Computed values

Crystal, Symmetry, System, observed, Method, Remark, Result
orthorhombic AlB₅P₆, "Amm2, orthorhombic", -, -, PBE+D3(BJ), -, a-axis length 6.824 angstrom; length of lattice vector b 3.283 angstrom; lattice parameter c 17.51 angstrom; crystallographic density D_x 2.260 g cm⁻³; average nearest-neighbour interatomic distance 1.884 angstrom
tetragonal LuYAl₂O₆, "P4/mmm, tetragonal", -, -, r²SCAN, -, average volume per atom 9.8 Å³ per atom
Ga4PAs3, Amm2, -1.5% biaxial strain in the (001) plane, -, r²SCAN, -, average volume per atom 21.7 Å³ per atom
rhombohedral Li₂Ag₄PtNi, "R-3m, rhombohedral", with the lattice vectors of Li₂Mg₄PtNi, -, GGA-PBE, -, average nearest-neighbour interatomic distance 2.704 angstrom; mean bond length between the Ag site and its 8 nearest neighbours 2.770 angstrom
rhombohedral Zr₆CN₃, "R3, rhombohedral", "(0001) biaxial strain, ε_∥ = -4.5%, ε_⊥ = 0", -, PET-MAD-S 1.6 (machine-learned potential), -, "ΔE vs. the undeformed cell 84.73 meV atom⁻¹; average in-plane normal stress (+ tensile, − compressive) -22.75 GPa"
cubic NiAgCuAl, "F-43m, cubic", -, -, GGA-PBE, -, electronic DOS in a window of about ±0.2 eV centered on the Fermi energy 0.439 states/eV per atom; ⟨v_F⟩ 7.876 10⁵ m/s
trigonal W₂Mo₂S₇Te, "P3m1, trigonal", -, -, PBE+D3(BJ), -, average volume per atom 18.1 Å³ per atom
rhombohedral LiSbTe₂, "R-3m, rhombohedral", -, -, LDA, without LO-TO splitting, ω_max(Γ) 227 cm-1
monoclinic TaZr₄Ti₃Si₈, "Pm, monoclinic", -, -, LDA, -, electronic DOS in a window of about ±0.4 eV centered on the Fermi energy 0.393 states/eV per atom
hexagonal close-packed Pd, -, -, Pd (Fm-3m): volume 14.75 Å³/atom (diffraction), rev-vdW-DF2, -, average volume per atom 15.2 Å³ per atom
trigonal SnSi₂CGe₂, "P3m1, trigonal", -, -, GGA-PBEsol, -, ΔE_f 0.37 eV/atom
monoclinic ScGaAl₂N₄, "Pm, monoclinic", -, -, GGA-PBEsol, -, polycrystalline shear wave velocity 4.489 km/s; Debye temperature from elastic wave velocities 660.4 K